Simulation summary

DFT-r2SCAN run on Cr2FeTlO8 [C2/m] finished: net moment = 0.0 μB per atom
r2SCANh run on Ba3Lu2WO9 [P-3m1] finished: volume = 15 Å³ per atom
DFT-r2SCAN run on Cr2NaH6 [Fm-3m] finished: volume = 10 Å³ per atom
r2SCAN+rVV10 run on ordered CaSe0.25S0.75 [I-43m] finished: volume = 24 Å³ per atom
DFT-r2SCAN run on NaCu3S3 [P-6m2] finished: energy of formation = -0.5 eV per atom
r2SCAN+rVV10 run on Si4BiAs5 [Cm] finished: energy of formation = 0.0 eV per atom
r2SCANh run on clinocervantite (SbO2) finished: calculated least direct gap = 3.67 eV, density = 6.68 g/cm³, energy above competing phases = -85 meV/atom [measured: SbO2 (orthorhombic, Pna21): density = 6.64 g/cm³ (298 K); SbO2 (Pna21): band gap = 3.26 eV (powder, UV-vis absorption at room temperature)]
DFT-r2SCAN run on PbSeO3 [P21/m] finished: volume = 16 Å³ per atom [measured: volume = 15.93 Å³/atom (diffraction)]